Q: What does HSE06 give for ordered Sn<sub>0.25</sub>Si<sub>0.75</sub>O<sub>2</sub> in P2/m, monoclinic?
A: The theoretical band gap is 5.1 eV.

Task: estimate the PBEsol result for Al<sub>2</sub>Hf in P6/mmm, hexagonal.
Answer: density of states within about 0.2 eV of the Fermi level 0.436 states/eV per atom, mean Fermi velocity 6.225 10⁵ m/s, shear modulus (Hill average) 67.76 GPa, Young's modulus (Hill average) 170.5 GPa, elastic constant C11 195.9 GPa and elastic constant C12 83.18 GPa

Task: estimate the r²SCAN result for F<sub>6</sub>LiV in C2/m, monoclinic.
Answer: lattice constant b 5.349 Å, density 2.820 g/cm³, mean distance to the nearest neighbour 1.807 Å, β of the conventional cell 125.1 °, shortest distance from V to its first shell of neighbours 1.779 Å and longest distance from V to its first shell of neighbours 1.780 Å

Q: What does SevenNet-l3i5 (machine-learned potential) give for Lu4O4H3F in Pm?
A: The formation energy is -2.7 eV/atom.

Q: What does PBEsol give for Al<sub>2</sub>C<sub>2</sub>Hf<sub>3</sub>V in P3m1, trigonal?
A: The elastic constant C44 is 117.6 GPa, the Poisson's ratio (Hill average) is 0.205, the longitudinal speed of sound in a polycrystal is 5.594 km/s, the transverse speed of sound in a polycrystal is 3.409 km/s and the elastic Debye temperature is 453.5 K.

Task: estimate the WC result for Ti2Ni3 in C2/m (remark: doubtful: it includes the strain energy of another functional's geometry).
Answer: formation energy -0.4 eV/atom

Q: What does LDA give for Bi2Sb2S3Se3 in R3m?
A: The electron effective mass is 0.19 m_e.

Q: What does PBEsol give for Hf3ZrCN3 in Immm?
A: The volume is 12 Å³/atom.

Task: estimate the HLE16 result for In2Ga2AsP2Sb in P2 (at 0.5 GPa).
Answer: theoretical band gap 0.4 eV

Task: estimate the PET-MAD-S 1.6 (machine-learned potential) result for AgF<sub>4</sub>Y in P4/mmm, tetragonal.
Answer: bulk modulus 87 GPa

Task: estimate the TASK result for bismuth niobate (BiNbO<sub>4</sub>) in Pbcn, orthorhombic (at the lattice parameters of BiVO<sub>4</sub>).
Answer: theoretical smallest direct gap 3.274 eV
When BiNbO4 (P-1) is measured, the optical gap is 3.36 eV (at an unstated temperature, by diffuse reflectance, on a polycrystal).

Q: What does PBEsol give for InRuZr<sub>2</sub> in P4/mmm, tetragonal (at 4 gigapascals)?
A: The volume is 19 Å³/atom.